| Crystal | Symmetry | System | Functional | Remark | Result | lab value |
|---|---|---|---|---|---|---|
| WSTe | No. 187 | As_{S}, 1 in every 8 substituted | DFT-LDA | doubtful: it includes the strain energy of another functional's geometry | substitution energy E_sub 1.6 eV | - |
| ordered Hf0.5Zr0.5N | No. 12 | - | r²SCAN | - | mean density of states in a window of roughly ±0.2 eV centred on EF 0.248 states/eV per atom | - |
| InGaAlN3 | Cm | (010) surface, 8.1 Å film | GGA-PBE | - | electron affinity (EA) 4.2 eV | - |
| Sr2CuTeO6 | No. 87 | - | GGA-PBEsol | - | largest atomic spin magnetic moment 0.590 μ_B | ordered moment 0.69 μB (tetragonal double perovskite, powder, for Cu, 1.5 K, neutron diffraction) |
| HfSn2 | - | (0001)-cut slab, approximately 13 Å thick | r²SCAN | - | mean density of states in a window of roughly ±0.2 eV centred on EF 0.499 states/eV per atom | - |
| (010)-oriented ordered Ga0.5Al0.5Sb surface | No. 8 | 8.4 Å slab | GGA-PBE | - | mean density of states in a window of roughly ±0.2 eV centred on EF 0.443 states/eV per atom | - |
| orthorhombic tridymite (SiO2) | No. 20 | - | r²SCAN | doubtful: it includes the strain energy of another functional's geometry | formation energy -3.0 eV per atom | SiO2 (cristobalite): formation enthalpy -909.5 kJ/mol, or -3.142 eV/atom (298 K, marked uncertain) |
| In2PAs | P1 | - | RPBE | doubtful: the gap is so narrow that the bands may be inverted | average electron effective mass 0.02 m₀ | - |
| TiV3O8 | Cmmm | Cl substituting for O (site 3 of 3), 1 in 16 | r²SCAN | doubtful | substitution energy E_sub 2.0 eV | - |
| B2 RuAl | Pm-3m | neutral Ru vacancy, 32-atom cell, Al-rich | GGA-PBE | doubtful: it includes the strain energy of another functional's geometry | formation energy E_f 0.3 eV | - |
| Ga5As2Sb3 | R3m | (11-20) surface, 4.3 Å film | GGA-PBE | - | ionization potential 5.0 eV | - |
| (110)-oriented ScZrGa2 surface | No. 47 | 4.8 Å slab | PET-OMAD-S (machine-learned potential) | - | surface formation energy 1.5 J/m^2 | - |
| ordered InP0.5As0.25Sb0.25 | No. 1 | Te_{Sb}, 1 in every 4 substituted | GGA-PBEsol | doubtful | substitution energy E_sub -0.1 eV | - |
| Au2CuSn3 | No. 164 | - | PET-MAD-S 1.6 (machine-learned potential) | - | formation energy -0.1 eV per atom | - |
| MnO | - | (001)-cut slab, about 11 Å thick, with nickel in place of the outermost manganese | GGA-PBE | doubtful | largest atomic spin magnetic moment 4.153 μ_B | - |
| TaW2N3 | P-6m2 | neutral N vacancy (next to 3 Ta and 3 W), 24-atom cell | DFT-LDA | - | mean density of states in a window of roughly ±0.4 eV centred on EF 0.394 states/eV per atom | - |